Calculated properties

cubic AlCdPd2 [Fm-3m, No. 225] by r2SCAN meta-GGA -> volume per atom 15.6 Å3/atom
monoclinic HfNTi [P2/m, No. 10] by SevenNet-l3i5 (machine-learned potential) -> volume per atom 14.2 Å3/atom
Fe2PtNi3 [P4/mmm] by DFT (PBEsol) -> volume per atom 11.6 Å3/atom
V3Ni [Pm-3n] by DFT (PBEsol) -> volume per atom 12.2 Å3/atom
trigonal HfSnTe4 [P3m1, No. 156], 1:1 superlattice by MACE-MPA-0 (machine-learned potential) (remark: doubtful: it relaxed to a cell whose proportions differ from the given one's by over 8%) -> volume per atom 34.8 Å3/atom
CaCo2SiGe [I4mm] by DFT (PBEsol) -> volume per atom 15.1 Å3/atom
Mn4Co2SnSi [P-4m2], 2 + 2 superlattice by DFT (PBEsol) (remark: doubtful) -> volume per atom 11.9 Å3/atom
cubic Pd [Im-3m, No. 229] by PET-OMat-S (machine-learned potential) -> volume per atom 15.4 Å3/atom; vs experiment: Pd (Fm-3m): volume 14.75 Å³/atom (diffraction)